Simulation summary

Within hybrid DFT (HSE06), TeO₂ (space group P2₁2₁2₁) is found to have a calculated Eg (direct) of 4.41 eV. Experiment gives TeO2 (alpha-TeO2 (paratellurite), P41212) a smallest direct gap of 3.79 eV (powder, diffuse reflectance spectroscopy). MgAl₂S₄ (space group R3̄m) was studied in hybrid DFT (HSE06), where its calculated Eg (direct) equals 3.17 eV. In experiments on MgAl2S4 (Pnma), the band gap is 4.33 eV (single crystal, 13 K, optical absorption). Within HSEsol, CdAsP (space group Pna2₁) is found to have a calculated Eg (direct) of 1.93 eV, a calculated band gap with SOC of 1.77 eV, a density ρ of 4.92 g/cm3 and an energy relative to competing phases of 26 meV atom⁻¹. Within hybrid DFT (HSE06), CaGd₂O₄ (space group Pnma) is found to have a calculated Eg (direct) of 5.00 eV and a calculated band gap with SOC of 4.95 eV. Within hybrid DFT (HSE06), MgB₂O₄ (space group Pbcn) is found to have a calculated Eg (direct) of 7.34 eV. Ba7W4O19 (space group C2/m) was studied in hybrid DFT (HSE06), where its calculated Eg (direct) equals 4.42 eV, its density ρ equals 7.45 g/cm3 and its energy relative to competing phases equals 0 meV atom⁻¹. NaSb (space group P2₁/c) was studied in HSEsol, where its calculated Eg (direct) equals 1.11 eV and its density ρ equals 4.14 g/cm3. Experimentally, NaSb (P21/c) has a band gap of 0.82 eV and a density of 4.03 g/cm³ (X-ray). Within hybrid DFT (HSE06), MgZnSe₂ (space group Pmn2₁) is found to have a calculated Eg (direct) of 2.89 eV, a density ρ of 4.16 g/cm3 and an energy relative to competing phases of 12 meV atom⁻¹.